r²SCAN+rVV10 run on Mg3W3Si4O10S6F2 (Cm, No. 8) finished: theoretical least direct gap = 2.36 eV
DFT-HSE06 run on AuAlTe2 (I-42d) finished: theoretical least direct gap = 1.19 eV
DFT-HSE06 run on Sb2Se2S (P63mc, No. 186) finished: theoretical least direct gap = 0.33 eV [experimental value: Sb2Se2S (alloy, Pnma): band gap = 1.25 eV (nanostructure, optical absorption)]
DFT-HSE06 run on Na2Si3B12 (P42/mmc) finished: theoretical least direct gap = 1.51 eV
DFT-HSE06 run on CaTa2O6 (Pbcn, No. 60) finished: theoretical least direct gap = 6.08 eV, theoretical band gap with spin-orbit coupling = 5.98 eV [experimental value: CaTa2O6 (phase not stated): band gap = 4.0 eV]
DFT-r2SCAN run on ZrSn2O6 (Pca21, No. 29) finished: theoretical least direct gap = 2.74 eV
DFT-HSE06 run on BiIn7Sb2Te6 (C2, No. 5) finished: theoretical least direct gap = 0.82 eV, density = 5.76 g/cm³, energy above competing phases = 39 meV/atom
DFT-HSE06 run on Sr3YBi3 (P213) finished: theoretical least direct gap = 1.15 eV
r²SCAN0 run on Sr3Lu4O9 (P2/m, No. 10) finished: theoretical least direct gap = 5.43 eV, density = 6.34 g/cm³, energy above competing phases = 182 meV/atom
DFT-HSE06 run on Ca2Hf2OF12 (Cm, No. 8) finished: theoretical least direct gap = 6.22 eV
r²SCANh run on Tl2NiMnO6 (P21/c) finished: theoretical least direct gap = 1.61 eV, density = 9.50 g/cm³, energy above competing phases = 30 meV/atom
DFT-HSE06 run on K3V5O14 (P-1, No. 2) finished: theoretical least direct gap = 3.71 eV
DFT-r2SCAN run on Cs3Al3OSe4S (P21/c) finished: theoretical least direct gap = 3.26 eV
DFT-HSE06 run on AgAlSi2As4 (I-4, No. 82) finished: theoretical least direct gap = 1.44 eV, density = 4.57 g/cm³
DFT-HSE06 run on Mg3VS4 (P63/mmc) finished: theoretical least direct gap = 3.46 eV
DFT-HSE06 run on LiAlGeO4 (Imma, No. 74) finished: theoretical least direct gap = 6.03 eV, theoretical band gap with spin-orbit coupling = 6.00 eV, density = 4.36 g/cm³, energy above competing phases = 23 meV/atom
DFT-HSE06 run on NaBi4Mg2O4F9 (I4/mmm) finished: theoretical least direct gap = 4.46 eV, density = 7.22 g/cm³
DFT-HSE06 run on λ-Ta2O5 finished: theoretical least direct gap = 3.77 eV, density = 8.53 g/cm³, energy above competing phases = 22 meV/atom [experimental value: Ta2O5 (Amm2): band gap = 4.0 eV (powder, diffuse reflectance); Ta2O5 (orthorhombic): density = 8.02 g/cm³ (theoretical density)]
DFT-HSE06 run on Ba2Hf2Si3O12 (P212121, No. 19) finished: theoretical least direct gap = 6.47 eV, theoretical band gap with spin-orbit coupling = 6.47 eV
DFT-HSE06 run on SiC (Pbca, No. 61) finished: theoretical least direct gap = 3.95 eV, density = 3.10 g/cm³, energy above competing phases = 95 meV/atom [experimental value: SiC (3C, F-43m): smallest direct gap = 6.0 eV (298 K); SiC (moissanite, P63mc): density = 3.22 g/cm³ (single crystal)]
DFT-HSE06 run on La2ZrSe5 (Pnma, No. 62) finished: theoretical least direct gap = 1.41 eV
r²SCAN+rVV10 run on Sc3Al3C2O5 (P63/mmc, No. 194) finished: theoretical least direct gap = 1.39 eV
DFT-r2SCAN run on K4MgP14 (C2/c, No. 15), spin polarisation off finished: theoretical least direct gap = 2.47 eV
DFT-HSE06 run on K2SnTeO6 (R3) finished: theoretical least direct gap = 4.56 eV, density = 4.49 g/cm³, energy above competing phases = 7 meV/atom